At the PBEsol level, Sn2SiGe5C2 [Cm, No. 8] (ε_biax = +2% in the (001) plane, all other strains zero) shows a density of states within about 0.2 eV of the Fermi level of 0.077 states/eV per atom, an energy relative to the unstrained cell of 8.527 meV/atom and a mean in-plane stress, positive in tension of 3.563 GPa.
According to LDA, ordered AlP0.5As0.5 [R3m, No. 160] has a volume of 21 Å³ per atom.
At the r2SCAN level, Fr2KInCl6 [Fm-3m, No. 225] shows an onset of strong absorption (10 per μm) of 5.146 eV, a reflectance at 589 nm of 7.100 %, a refractive index at 589 nm of 1.726, an extinction coefficient at 589 nm of 0.000, a refractive index at 193 nm of 2.196 and an extinction coefficient at 193 nm of 0.045.
According to optB86b-vdW, AtIBr2 [Cmc21, No. 36] has a hole mass (harmonic mean over directions) of 1.686 m_e.
At the MACE-MPA-0 (machine-learned potential) level, Zr8Co3Cu [C222] (+0.5% biaxial strain in the (010) plane) shows an energy relative to the unstrained cell of 0.355 meV/atom and a mean in-plane stress, positive in tension of 0.608 GPa.
At the PBEsol level, NaFeBi2O6 [R3, No. 146] shows a formation energy of -1.2 eV per atom.
According to r2SCAN, Zn2Cd2SSe2Te [Amm2, No. 38] has a volume of 26 Å³ per atom.
According to GFN1-xTB (tight binding), rock-salt GaN [Fm-3m] (-1.5% biaxial strain in the (110) plane) has a volume of 11 Å³ per atom. When unstrained GaN (P63mc) is measured, the volume is 11.52 Å³/atom (diffraction).
According to PBEsol+DMFT, MoSn2S6 [P-31m, No. 162] has a theoretical band gap of 0.0 eV.
According to PET-MAD-S 1.6 (machine-learned potential), Sc3S4 [Cmmm, No. 65] has a formation energy of -2.2 eV per atom.
At the SevenNet-0 (machine-learned potential) level, Ti2W2Co2NiPt [Cmmm, No. 65] ((001) in-plane biaxial strain of -1%) shows a volume of 14 Å³ per atom.
According to r2SCAN, Li3BiSe4 [I4/mmm] has a theoretical band gap of 0.0 eV.
At the r2SCAN level, Cr2NbWN4 [P3m1, No. 156] ((0001) in-plane biaxial strain of -0.8%) shows a density of states within about 0.2 eV of the Fermi level of 0.375 states/eV per atom and a mean in-plane stress, positive in tension of -4.395 GPa.
At the PET-OMat-S (machine-learned potential) level, MgCoSn [P4/nmm, No. 129] (fixed MgCoGe cell) shows a bulk modulus of 151 GPa.
At the HSE06+D3 level, C4H6Cl10Ge4 [P-1, No. 2] (+0.5% [010] uniaxial strain) shows a longest distance from C to its first shell of neighbours of 1.097 Å and a mean transverse strain of -0.451 %.
At the HSE06 level, BaNa4Y4 [I4/mmm, No. 139] shows a volume of 37 Å³ per atom.
According to r2SCAN, LaCr2Si2 [I4/mmm, No. 139] (+1.6% [110] uniaxial strain) has a density of states within about 0.2 eV of the Fermi level of 0.461 states/eV per atom, a largest spin moment on one atom of 3.486 μB, an energy relative to the unstrained cell of 2.242 meV/atom and a uniaxial stress, positive in tension of 2.370 GPa.
At the PBEsol level, Pt2ZnGe2 [P-3m1] (at 4 GPa) shows a volume of 16 Å³ per atom.
At the r2SCAN+D3(BJ) level, Hf3PtS2Se6 [P2/m, No. 10] shows a volume of 24 Å³ per atom.
According to PET-OMAD-S (machine-learned potential), Zr4GaB [P4/mcc, No. 124] has a lowest optical phonon at the zone centre (negative if imaginary) of -131.2 cm⁻¹.
According to r2SCAN, Ba2IrCuGa4 [Amm2, No. 38] has a density of 7.283 g/cm³, a mean distance to the nearest neighbour of 2.702 Å, a lattice constant a of 7.298 Å, a lattice constant b of 4.174 Å, a lattice constant c of 12.11 Å and a mean distance from the Ga site to its 6 nearest neighbours of 2.664 Å.
According to r2SCAN, CaOF [C2/m, No. 12] ((001) in-plane biaxial strain of +1.2%) has an electron effective mass of 1.31 electron masses.
According to rVV10, C22H12Te4 [P-1, No. 2] has a shear modulus (Hill average) of 4.69 GPa, a Young's modulus (Hill average) of 12.58 GPa and a Poisson's ratio (Hill average) of 0.341.
According to r2SCAN, NaC9H7O7 [P-1, No. 2] has a lowest optical phonon at the zone centre (negative if imaginary) of 56.23 cm⁻¹, a mean electronic relative permittivity of 2.613 and a long-wavelength refractive index (mean over directions) of 1.616.